When V₂GaN (P6₃/mmc, #194) is calculated with r2SCAN, the bulk resistivity times mean free path along the axis where the product is largest is 27.1 ×10⁻¹⁶ Ω m².
We ran r²SCAN+rVV10 on C₁₅H₁₅N₃O₅Zn (P-1, #2) and found that its volume is 9.2 Å³/atom.
We ran r²SCAN+rVV10 on C₇H₇NO₅S (P-1, #2) and found that its volume is 9.9 Å³/atom. As measured, C7H7NO5S (P-1) has a volume of 10.45 Å³/atom (130 K, diffraction).
When Y₂ScZrP₄ (P2/m, #10) is calculated with r2SCAN, the nearest-neighbour Sc–P distance is 2.68 Å, the nearest-neighbour Zr–P distance is 2.68 Å and the nearest-neighbour Y–P distance is 2.80 Å.
We ran r2SCAN on BaLaMg₂Ru (P4/mmm, #123) and found that its Drude plasma frequency is 4.20 eV, its rms band velocity at the Fermi level is 5.12 ×10⁵ m/s, its resistivity–mean free path product (ρλ) is 15.0 ×10⁻¹⁶ Ω m², its minimum unscreened plasma frequency is 3.65 eV, its maximum Drude plasma frequency is 5.13 eV and its best-axis ρλ is 10.4 ×10⁻¹⁶ Ω m².
When Ca₂MnVO₆ (P2₁/m, #11) is calculated with r²SCAN+U, the mean Bader charge on calcium atoms is 1.61 e, the mean Bader charge on manganese atoms is 1.84 e, the mean Bader charge on vanadium atoms is 2.38 e and the mean Bader charge on oxygen atoms is -1.24 e.
We ran r2SCAN on Sc₂FeGa₃ (P-1, #2) and found that its number of electrons in occupied 4p states per Ga atom is 2.5 and its occupied Ga 4p band centre relative to EF is -2.96 eV.
When La₃Ni₈Cu (R3m, #160) is calculated with r2SCAN, the density of states at the Fermi level is 0.53 per eV per atom.